First-principles data

## SrCaTe2 in P4/mmm
r2SCAN0 results
theoretical direct band gap: 3.337 eV

## rhombohedral Al$_{3}$As$_{4}$BiGa$_{2}$ in R3m
HISS results
theoretical direct band gap: 0.416 eV

## rhombohedral CdS$_{3}$Te$_{2}$Zn$_{4}$ in R3m, -0.75% biaxial strain parallel to (11$\bar{2}$0)
HISS results
theoretical direct band gap: 1.675 eV
elastic strain energy: 0.967 meV per atom
mean in-plane stress σ$_{∥}$ (positive = tensile): -0.860 GPa

## monoclinic HSeTeY in Pm
HSE06+D3 results
theoretical direct band gap: 2.090 eV

## monoclinic AlGa$_{2}$PTe$_{3}$ in Cm
DFT-r2SCAN results
theoretical direct band gap: 0.449 eV

## cubic C in Fd$\bar{3}$m, -1.2% [111] uniaxial strain
rMGGAC results
theoretical direct band gap: 6.117 eV
experimental value: unstrained C (diamond, Fd-3m): smallest direct gap 7.4 eV (single crystal, 300 K, type IIa, optical)

## trigonal Al$_{3}$As$_{4}$Ga in P3m1
DFT-HSE06 results
theoretical direct band gap: 1.902 eV
experimental value: Ga0.25Al0.75As (alloy, F-43m): smallest direct gap 2.42 eV (300 K, Schottky barrier photoresponse)

## tetragonal AgCuS$_{4}$Tl$_{2}$ in I$\bar{4}$2m, (001) in-plane biaxial strain of +3.6%, no out-of-plane cell relaxation
TPSSh results
theoretical direct band gap: 0.221 eV

## monoclinic CdMgSe$_{3}$TeZn$_{2}$ in Cm
DFT-HSE06 results
theoretical direct band gap: 2.165 eV

## Li2PdO3 in C2/m
r2SCAN+D3(BJ)-ATM results
theoretical direct band gap: 2.014 eV
experimental value: band gap 2.29 eV (UV-vis diffuse reflectance)

## orthorhombic GeO$_{3}$Zn in Amm2
DFT-HSE06 results
theoretical direct band gap: 3.354 eV

## trigonal Mg$_{2}$N$_{2}$Sr in P$\bar{3}$m1, +2% biaxial strain parallel to (0001)
DFT-HSE06 results
theoretical direct band gap: 2.705 eV

## chalcopyrite CuGaTe$_{2}$
DFT-r2SCAN results
theoretical direct band gap: 0.724 eV
experimental value: band gap 1.23 eV (chalcopyrite)

## rhombohedral In$_{2}$Mg$_{2}$O$_{5}$ in R3m, +1.5% [0001] uniaxial strain
DFT-HSE06 results
theoretical direct band gap: 3.129 eV

## monoclinic CaO$_{6}$Ta$_{2}$ in C2/m
PBE0 results
theoretical direct band gap: 6.482 eV

## orthorhombic S$_{3}$Sr in Aea2
DD-RSH-CAM results
theoretical direct band gap: 2.764 eV

## trigonal Cd$_{2}$H$_{2}$O$_{3}$ in P$\bar{3}$m1
HSE06+D3(BJ) results
theoretical direct band gap: 2.263 eV

## orthorhombic Br$_{4}$Cu$_{2}$KLi in I222
vdW-DF-C09 results
theoretical direct band gap: 2.672 eV

## AlBP2 in R3m, +1% uniaxial strain along [0001]
DFT-r2SCAN results
theoretical direct band gap: 1.853 eV

## Ag2TeBr6 in R-3
HSE12 results
theoretical direct band gap: 3.246 eV

## monoclinic GaInLu$_{4}$N$_{6}$ in P2/m
LMBJ results
theoretical direct band gap: 2.322 eV

## chalcostibite CuSbS2 in Pnma, at 8 GPa
DFT-PBEsol results
theoretical direct band gap: 1.167 eV
experimental value: CuSbS2 (orthorhombic chalcostibite, Pnma) at ambient pressure: smallest direct gap 1.41 eV (powder, UV-VIS-NIR diffuse reflectance)

## rock-salt ZnO in Fm-3m, +1.5% uniaxial strain along [001], other dimensions held
QSGW results
theoretical direct band gap: 4.675 eV
experimental value: unstrained ZnO (P63mc): band gap 3.37 eV (powder, 10 K, photoluminescence)

## Y2SSe2 in Immm
SCAN results
theoretical direct band gap: 1.937 eV

## rhombohedral O$_{2}$SrZn in R$\bar{3}$m
LC-ωPBE results
theoretical direct band gap: 9.892 eV
experimental value: O2SrZn (Pnma): band gap 3.95 eV (nanostructure, optical absorption edge)

## 3R-MoSe$_{2}$ in R3m, -3% [11$\bar{2}$0] uniaxial strain
M11 results
theoretical direct band gap: 6.238 eV
experimental value: unstrained MoSe2 (P63/mmc): smallest direct gap 1.47 eV (single crystal, optical absorption)

## 2H-WSe2 in P63/mmc, +4.5% shear strain between [11-20] and [0001]
rMGGAC results
theoretical direct band gap: 1.780 eV
experimental value: unstrained WSe2 (2H, P63/mmc): smallest direct gap 1.71 eV (77 K, A exciton transition energy, exciton binding not added)

## tetragonal O$_{4}$PtSe in I$\bar{4}$
SCAN results
theoretical direct band gap: 1.605 eV

## tetragonal F$_{4}$Tl$_{2}$Zn in I4/mmm
LAK results
theoretical direct band gap: 4.109 eV

## tetragonal Br$_{4}$Fr$_{2}$ISb in I4mm
DD-r2SCANH results
theoretical direct band gap: 4.597 eV

## orthorhombic Cd$_{3}$MgTe$_{4}$ in Amm2
DFT (LDA) results
theoretical direct band gap: 0.986 eV

## Sn3Ge3Se2Te4 in Cm
DFT-HSE06 results
remark: doubtful: the cell's symmetry or starting geometry may have kept it from a lower structure
theoretical direct band gap: 0.639 eV